Computed values

Rh5CoMg2B2 (space group P4/mbm) was studied in DFT (r2SCAN), where its heat of formation equals -0.51 eV/atom.
Within DFT (r2SCAN), Ti6VMn6Fe2Ga2Si (space group C2/m) is found to have a ρ of 6.29 g/cc, an energy of cohesion of 4.27 eV/atom and a N(E_F) of 0.701 per eV per atom.
Within r²SCAN+rVV10, V3AlBi (space group I4/mmm) is found to have a highest magnetic moment on any atom of 0.94 μB, a μ_0M of 0.00 T, a spin polarization ratio at the Fermi energy (absolute value) of 0.00 % and an E(lowest non-FM order) − E(FM) of -10 meV per magnetic atom.
Al2NiFe (space group Fm-3m) was studied in DFT (r2SCAN), where its highest magnetic moment on any atom equals 1.50 μB, its μ_0M equals 0.00 T, its spin polarization ratio at the Fermi energy (absolute value) equals 0.00 % and its E(lowest non-FM order) − E(FM) equals -107 meV per magnetic atom.
Within hybrid DFT (HSE06), Ni2SiO5 (space group C2/m) is found to have a theoretical VBM–CBM gap of 1.13 eV.
Within the learned potential PET-MAD, at its own relaxed structure and not DFT's, GaYO2 (space group Cmc21) is found to have a mean atomic volume of the MLFF-optimized structure of 15.01 Å3/atom, a MLIP formation energy (MLIP-relaxed structures) of -2.759 eV/atom and a MLIP energy above competing phases (MLIP-relaxed structures) of 133 meV/atom.
Within r²SCAN+DMFT at 600 K with a fixed double counting, paramagnetic, PdFe4Nb5 (space group C2/m) (double counting: fixed, bands: r2scan, kelvin: 600) is found to have a band gap of the paramagnetic state from DMFT of 0.0 eV, a maximum single-axis long-lived local moment of the paramagnetic phase from DMFT of 0.84 μB and a maximum root-mean-square z component of the instantaneous local moment in DMFT of 2.00 μB.
Within r²SCAN+rVV10, Hg2O (space group Cmcm) is found to have a net magnetization of 0.00 μ_B/atom.
As measured, TiBaS3 (quasi-1D hexagonal, P63cm) has a band gap of 0.28 eV (optical absorption). Within GW (G₀W₀@r²SCAN), TiBaS3 (space group Cc) (start: r²SCAN) is found to have a theoretical VBM–CBM gap of 1.49 eV.
Ti3W6Co (space group P4/mmm) was studied in DFT (r2SCAN), where its ρ equals 14.07 g/cc, its formation energy with respect to competing phases equals 52 meV/atom, its energy of cohesion equals 6.75 eV/atom and its N(E_F) equals 0.50 per eV per atom.
Rh4Cu (space group R-3m) was studied in DFT (r2SCAN), where its net magnetization equals 0.00 μ_B/atom.
LaO(OH) (space group P21/m) was studied in the RPA on the volume (on r²SCAN's orbitals), where its volume in the random-phase approximation equals 13.33 Å3/atom.
MgHgO2 (space group R-3m) was studied in r²SCAN+rVV10, where its atomic volume equals 13.1 Å3/atom.
The (010) surface of SrCa2LaNiFeNb2O12 (space group Cc) was studied in DFT (r2SCAN), where its surface formation energy equals 1.56 J/m².
Sc2Mn2Se5 (space group C2/m) was studied in r²SCAN+rVV10, where its highest magnetic moment on any atom equals 4.35 μB, its μ_0M equals 0.00 T and its E(lowest non-FM order) − E(FM) equals -41 meV per magnetic atom.
CdAlSbSe (space group R3m) was studied in r²SCAN+rVV10, where its atomic volume equals 28.6 Å3/atom.
Hg3BiSeS3Br (space group P213) was studied in r²SCAN+rVV10, where its theoretical VBM–CBM gap equals 2.13 eV.
Ru2Fe2Na2O9 (space group P-3c1) was studied in DFT (r2SCAN), where its ρ equals 5.21 g/cc, its formation energy with respect to competing phases equals 104 meV/atom and its energy of cohesion equals 4.71 eV/atom.
Nb5Co3 (space group P4/mmm) (double counting: fixed, bands: pbesol, kelvin: 600) was studied in PBEsol+DMFT at 600 K with a fixed double counting, paramagnetic, where its band gap of the paramagnetic state from DMFT equals 0.0 eV, its DMFT quasiparticle mass enhancement m*/m_b equals 2.17, its electronic specific heat coefficient γ per formula unit from dynamical mean-field theory equals 68.9 mJ/(mol K²), its maximum single-axis long-lived local moment of the paramagnetic phase from DMFT equals 0.98 μB and its maximum root-mean-square z component of the instantaneous local moment in DMFT equals 1.77 μB.
Within DFT (r2SCAN), MnCrK2H7 (space group Pca21) is found to have an energy gain ΔE of the spin-spiral (SS) state vs. the lowest collinear state of 0.0 meV per magnetic atom, a twist rate of the spin spiral of 0 ° per nm and an angular deviation δθ from collinearity for the nearest twisted spin pair in the magnetic spiral of 0.00 °.
Cr2UO6 (space group P42/mnm) was studied in r²SCAN+U, where its heat of formation equals -2.82 eV/atom.
Within DFT (r2SCAN), WTi2CoN5 (space group Cmc21) is found to have a heat of formation of -0.79 eV/atom.
CaZnUO5 (space group C2/m) was studied in DFT (r2SCAN), where its atomic volume equals 14.7 Å3/atom.
GaSr3O2 (space group P21/m) was studied in DFT (r2SCAN), where its net magnetization equals 0.00 μ_B/atom.
ScYO3 (space group Ibca) was studied in DFT (r2SCAN), where its net magnetization equals 0.00 μ_B/atom.
K2Na2CdSbAs (space group R3m) was studied in DFT (r2SCAN), where its shear modulus equals 7 GPa and its tensile modulus equals 19 GPa.
NbO2 (space group Immm) was studied in r²SCANh, where its net magnetization equals 0.00 μ_B/atom.
Within DFT (r2SCAN), HfLaO (space group Pmma) is found to have a net magnetization of 0.00 μ_B/atom.
Within r²SCAN+rVV10, BiRhRuO6 (space group Pmn21) is found to have a ρ of 7.94 g/cc, a formation energy with respect to competing phases of 48 meV/atom, an energy of cohesion of 4.70 eV/atom and a N(E_F) of 0.13 per eV per atom.
Within DFT (r2SCAN), In11Ni2Co5 (space group C2) is found to have a shear modulus of 35 GPa and a tensile modulus of 94 GPa.
BPTeSe3 (space group P1) was studied in r²SCAN+rVV10 (remark: the magnetic order is undecided), where its highest magnetic moment on any atom equals 0.26 μB, its μ_0M equals 0.01 T and its spin polarization ratio at the Fermi energy (absolute value) equals 53 %.
Within r²SCAN+rVV10, NbTaO5 (space group Pmc21) is found to have a net magnetization of 0.00 μ_B/atom.